AgAl3 (Cmmm, No. 65)
functional: DFT-PBEsol
a: 5.780 angstrom
lattice parameter b: 8.055 angstrom
lattice parameter c: 2.809 angstrom

(100)-oriented ordered Mg0.75Zn0.25O surface (I4/mmm, No. 139), 10.7 Å thin film
functional: revPBE
remark: doubtful: it includes the strain energy of another functional's geometry
γ_surf: 0.64 J m⁻²

Ge6Si3C (Cm)
functional: GFN1-xTB (tight binding)
excess enthalpy over a mechanical mixture of Cm Ge3Si2 and Cm Ge3C2: 73.38 meV atom⁻¹

(111)-oriented L12 Sc3In surface, 5.2 Å thin film
functional: DFT (LDA)
remark: doubtful: it includes the strain energy of another functional's geometry
γ_surf: 1.36 J m⁻²

GaAlP2 (P3m1), neutral P vacancy (next to 1 Al and 3 Ga), 36-atom cell, from the pure elements
functional: DFT-PBEsol
remark: doubtful
ΔEf: 3.37 eV

NbRu2Al (Fm-3m), neutral Nb vacancy, 32-atom cell, from the pure elements
functional: DFT-PBE
ΔEf: 4.49 eV

L10 MnGa, Mo atom occupying a Mn lattice site, +1.5% equibiaxial strain parallel to (001), Mo doping level 12.5%
functional: DFT-PBE
electronic DOS in a window of about ±0.4 eV centered on the Fermi energy: 0.560 states/eV per atom
spin polarization near the Fermi level: -18.21 %
cell spin magnetic moment: 18.49 μ_B
largest local magnetic moment (spin contribution): 2.654 μ_B

TaWCN (Cm, No. 8)
functional: DFT-PBEsol
average nearest-neighbor distance around N (CN = 6): 2.208 angstrom
average nearest-neighbor distance around C (CN = 6): 2.206 angstrom

V2HfMoO8 (Cmmm), Ni substituting for V, 1 in 4
functional: DFT-PBE
a: 6.604 angstrom
lattice parameter b: 6.620 angstrom
lattice parameter c: 6.081 angstrom
average distance from the impurity site to the 6 nearest atoms: 2.070 angstrom
volumetric strain based on volume per atom: -0.196 %

ordered Sc0.6Ga0.4N (C2/m, No. 12), neutral Ga vacancy, pure-element reservoirs, 30-atom supercell
functional: DFT-PBEsol
ΔEf: 5.23 eV

(001)-oriented ordered Ge0.5Si0.5O2 surface (P21, No. 4), 21.1 Å thin film
functional: HSE06@PBE
calculated electronic band gap: 4.82 eV

orthorhombic ZnAs
functional: HSE06@PBE
calculated electronic band gap: 0.92 eV
measured: band gap 0.9 eV (diffuse reflectance)

LiMgN (P42/mmc)
functional: PET-OMat-S+D3(BJ) (machine-learned potential)
cell volume per atom: 10.1 Å3/atom

(010)-oriented BaScGa8 surface (C2/m, No. 12), 6.9 Å thin film
functional: rev-vdW-DF2
work function Φ: 4.09 eV

TaNb2Co8Ni (Pmm2, No. 25), Mn atom occupying a Co lattice site (site 4 of 8), x_Mn = 12.5%
functional: DFT (LDA)
remark: doubtful
cell spin magnetic moment: 1.566 μ_B

In6TeSSe4 (Cm, No. 8), nanosheet, 1 monolayer
functional: SevenNet-l3i5+D3(BJ) (machine-learned potential)
ΔHf: -0.41 eV per atom

In8O11N (P1, No. 1), middle pair
functional: r2SCANh+D4
remark: doubtful: the cells may differ in a second way, such as a distortion that only some of them made, so their differences needn't come from the stated change
calculated maximum gap around the Fermi energy: 1.655 eV
calculated energy separation between the highest filled and lowest empty states: 1.655 eV

V2MnFe (P4/mmm), (110) surface, 6.0 Å film
functional: DFT-PBEsol
remark: doubtful
nearest-neighbor distance averaged over all atoms: 2.396 angstrom
separation of the film's two opposite outermost atomic planes: 4.098 angstrom
separation of the closest pair of atoms: 2.336 angstrom

Nb2Mo3 (C2/m), (100) surface, 6.5 Å film
functional: SevenNet-0 (machine-learned potential)
γ_surf: 2.90 J m⁻²

(110)-oriented Ta3MoCo2 surface (Fmm2, No. 42), 8.5 Å thin film
functional: DFT (r2SCAN)
work function Φ: 4.38 eV

HfSn2S4Se2 (Cm, No. 8), nanosheet, 2 monolayers
functional: PBE+D3(BJ)
cleaving energy: 0.35 J m⁻²

MoW3Ge4Si4 (I4mm, No. 107)
functional: AM05
remark: doubtful: it includes the strain energy of another functional's geometry
ΔHf: -0.30 eV per atom

TiCoNi2Al2 (P3m1, No. 156)
functional: SevenNet-0 (machine-learned potential)
ΔHf: -0.66 eV per atom

(110)-oriented 3C-SiC surface (F-43m, No. 216), 4.6-Å-thick slab passivated with hydrogen
functional: PBE0@PBE
calculated lowest direct bandgap: 4.522 eV
measured: bulk SiC (3C, F-43m): smallest direct gap 6.0 eV (298 K)

MgCdZn2O4 (Cm, No. 8)
functional: HSE06@PBE
calculated lowest direct bandgap: 2.465 eV

PtSTe (P-3m1, No. 164), Bi atom occupying a Te lattice site, substitution level 1/8
functional: r2SCAN+D3(BJ)-ATM
substitutional energy: 0.18 eV

Ti2CSi (Pmn21), (100) surface, 7.5 Å film
functional: DFT-PBEsol
remark: doubtful: it includes the strain energy of another functional's geometry
γ_surf: 2.38 J m⁻²

ordered Si0.5Ge0.125Sn0.375 (R3m, No. 160), neutral antisite Sn on the Si sublattice (next to 4 Si), 32-atom supercell
functional: DFT-PBEsol
electronic DOS in a window of about ±0.4 eV centered on the Fermi energy: 0.145 states/eV per atom

B6P4SbAs (C222, No. 21)
functional: LDA (VWN)
calculated electronic band gap: 0.74 eV

(11-20)-oriented InGaAl2Sb4 surface (R3m, No. 160), 4.4 Å thin film
functional: PET-MAD-S 1.6 (machine-learned potential)
γ_surf: 0.48 J m⁻²

BaTeS2 (P-421m, No. 113)
functional: DFT-PBEsol
calculated lowest direct bandgap: 1.278 eV

TaReS4 (Pm, No. 6), nanosheet, 3 monolayers
functional: PBE+D3(BJ)
nearest-neighbor distance averaged over all atoms: 2.402 angstrom
thickness between the outermost atoms: 15.30 angstrom
mean spacing of neighbouring layers: 6.052 angstrom